Crystal & Symmetry & Case & measured & Theory & Remark & Result \\
\hline
MgBa2SbO6 & Fm-3m, no. 225 & - & - & PBEsol & - & bulk elastic modulus 120 GPa \\
cubic CdO2 & Pa-3, no. 205 & - & - & r²SCAN & without LO-TO splitting & highest Γ-point phonon frequency 873 cm^-1 \\
Bi2BaO4 & R-3m, no. 166 & - & - & optB88-vdW & - & average electron effective mass 3.42 m₀ \\
TiHfSi2O8 & I-4m2, no. 119 & - & - & r²SCAN & - & frequency of the highest optical mode at Γ in the computed cell 1070 cm^-1; excess enthalpy over a mechanical mixture of I41/amd HfSiO4 and I41/amd TiSiO4 15.53 meV atom⁻¹ \\
GaIn2N2As & P3m1, no. 156 & - & - & PBEsol & - & bulk elastic modulus 99 GPa \\
corundum-type In2O3 & R-3c & +0.75% biaxial strain in the (11-20) plane & unstrained In2O3 (R-3c): volume 12.61 Å³/atom (diffraction) & LDA & - & mean atomic volume 12.7 Å³/atom \\
spinel V2MgO4 & - & +1% biaxial strain in the (001) plane & - & r2SCAN-L & not the ground state & theoretical band gap E_g 0.00 eV \\
ScLuGe2 & Amm2, no. 38 & - & - & MACE-MPA-0 (machine-learned potential) & - & VRH shear modulus G 59.11 GPa; polycrystalline Young's modulus (Hill) 144.1 GPa; ν (Hill average) 0.218; longitudinal sound velocity v_l (polycrystalline) 4.709 km s⁻¹; polycrystalline transverse sound velocity 2.826 km s⁻¹; Debye temperature from elastic wave velocities 340.2 K \\